DFT results

Formula, Space group, System, Functional, Remark, Result, experiment
YLaSiGeO7, P1, +3.6% biaxial strain parallel to (010), r2SCAN meta-GGA, -, electron effective mass 0.51 mₑ, -
SnGe, Pm, "+3.38% shear, axes [010] and [001]", rSCAN, -, DOS within ~0.4 eV of E_F 0.060 states/eV per atom, -
Ni2Cu3, C2/m, "+1.5% biaxial strain in the (100) plane, other dimensions held", PET-MAD-S 1.6 (machine-learned potential), -, E_strained − E_unstrained 5.850 meV/atom; average of the two in-plane principal stresses (tension taken as positive) 5.467 GPa, -
NiFe, P2/m, "+0.75% shear, axes [100] and [010]", DFT (PBE), -, mean nearest-neighbour distance 2.492 Å; minimum first-shell coordination distance d_min of Ni 2.487 Å; d_max from Ni to its first coordination shell 2.561 Å, -
AlBN2, Pmm2, -, LAK, doubtful: it includes the strain energy of another functional's geometry, ΔE_f -1.0 eV per atom, -
LiC, Immm, +2% biaxial strain parallel to (001), MACE-MPA-0 (machine-learned potential), -, E_strained − E_unstrained 4.091 meV/atom; average of the two in-plane principal stresses (tension taken as positive) 2.652 GPa, -
BaHfZn2, P4/mmm, +2% uniaxial strain along [110], r2SCAN meta-GGA, -, atomic volume 24 A^3/atom, -
CaCdF4, P4/mmm, -, HSE06@PBE, -, calculated bandgap 6.1 eV, -
Ni6Ge2P, P-62m, +1% biaxial strain parallel to (0001), DFT (PBEsol), -, DOS within ~0.2 eV of E_F 0.223 states/eV per atom; E_strained − E_unstrained 1.400 meV/atom; average of the two in-plane principal stresses (tension taken as positive) 1.449 GPa, -
Zr3N4 (zirconium(IV) nitride), I-43d, -, DFT-LDA, -, atomic volume 15 A^3/atom, -
Cd5ZnSe6, R3, -, DFT (PBEsol), -, calculated min. direct gap 0.476 eV, -
Ge4S2SeTe, Pmmm, -, DFT (PBEsol), -, ΔE_f -0.2 eV per atom, -
calcite-type zinc carbonate, -, under 20 GPa pressure, DFT (PBE), -, directionally averaged hole effective mass (harmonic mean) 1.590 mₑ, -
InGa3Se4, Cm, "+1.6% (100) biaxial strain, out-of-plane dimension fixed", HSE06@PBE, -, calculated bandgap 1.1 eV, -
Ta2O5 (tantalum pentoxide), Cmmm, +1% biaxial strain parallel to (100), PET-OMAD-S (machine-learned potential), -, atomic volume 14 A^3/atom, unstrained Ta2O5 (Pmmm): volume 12.73 Å³/atom (diffraction)
InScN2, P-4m2, -, DFT (PBE), -, elastic tensor component C13 111.0 GPa; elastic tensor component C33 158.6 GPa; elastic tensor component C44 61.58 GPa; Voigt-Reuss-Hill Poisson ratio ν_VRH 0.345; polycrystalline longitudinal sound velocity 6.117 km s⁻¹; polycrystalline transverse sound velocity 2.976 km s⁻¹, -
Sr2TiPbO6, Fm-3m, -, DFT (PBE), -, atomic volume 14 A^3/atom, -
B2 nitinol, -, -, DFT (PBE), without LO-TO splitting, maximum zone-center phonon frequency (no LO-TO splitting) 203 cm⁻¹, -
WVO4, Cmmm, -2% biaxial strain parallel to (001), DFT (PBE), -, DOS within ~0.2 eV of E_F 0.672 states/eV per atom; E_strained − E_unstrained 13.15 meV/atom; average of the two in-plane principal stresses (tension taken as positive) -9.460 GPa, -
LiNiSSe, P3m1, -, PET-OMat-S (machine-learned potential), -, ΔE_f -0.6 eV per atom, -
half-Heusler IrMnSb, -, "+2.25% (111) biaxial strain, out-of-plane dimension fixed", DFT (PBEsol), -, calculated bandgap 0.0 eV, -
Ge4NH4Cl, -, free-standing 2D crystal, HSE06@PBE, -, calculated min. direct gap 2.096 eV, -
14H-silicon carbide, -, -, PET-MAD-S 1.6 (machine-learned potential), -, atomic volume 10 A^3/atom, volume 10.35 Å³/atom (diffraction)
CdSnSeTe, P3m1, -, PET-MAD-S 1.6 (machine-learned potential), -, ΔE_f -0.4 eV per atom, -